Task: estimate the SevenNet-l3i5 (machine-learned potential) result for NbSF2 [#123].
Answer: bulk modulus B 96 GPa

Q: What does DFT (LDA) give for anhydrous magnesium chloride (MgCl2) [#58]?
A: The volume per atom is 20 Å3/atom.
Experimentally, MgCl2 (P-3m1) has a volume of 22.68 Å³/atom (diffraction).

Q: What does DFT (LDA) give for C [Fd-3m]?
A: The crystal density is 3.602 g/cm³, the mean nearest-neighbor separation is 1.532 Å, the lattice constant a is 3.538 Å and the mean bond length between the C site and its 4 nearest neighbours is 1.532 Å.
Measurements on it find a density of 3.51 g/cm³ (diamond, type IIa) and a = 3.56 Å (diamond).

Task: estimate the DFT-PBEsol result for KNaH2O2 [#6].
Answer: electron effective mass m* 0.48 m_e

Q: What does DFT-PBEsol give for CuMnSb [I-4m2] (+3% uniaxial strain along [110], other dimensions held)?
A: The net spin moment is 0.0 μB/atom.

Q: What does PET-OMat-S (machine-learned potential) give for L12-ordered Fe3Pd (remark: without LO-TO splitting)?
A: The highest optical phonon frequency at Γ is 271 cm^-1.

Task: estimate the DFT-PBE result for La3Co4Ge4 [#71].
Answer: lattice constant a 4.132 Å, b-axis length 4.144 Å and c 24.58 Å

Q: What does DFT-PBE give for Fe2Ni [#139] ((001) plane strained biaxially by +1.6%)?
A: The net spin moment is 1.9 μB/atom.

Task: estimate the Stillinger-Weber (force field) result for a sheet of MoWS4 (+6% biaxial strain in its plane) (remark: without LO-TO splitting).
Answer: highest optical phonon frequency at Γ 493 cm^-1

Task: estimate the MACE-MPA-0 (machine-learned potential) result for La2YAl3O9 [P4/mmm].
Answer: bulk modulus B 196 GPa

Q: What does DFT-r2SCAN give for HfVN2 [#59]?
A: The Debye temperature from elastic constants is 591.1 K.

Q: What does GW (G0W0 from PBE) give for anatase-type tin(IV) oxide [#141]?
A: The calculated direct band gap is 3.878 eV.
When SnO2 (P42/mnm) is measured, the band gap is 3.6 eV (300 K, optical).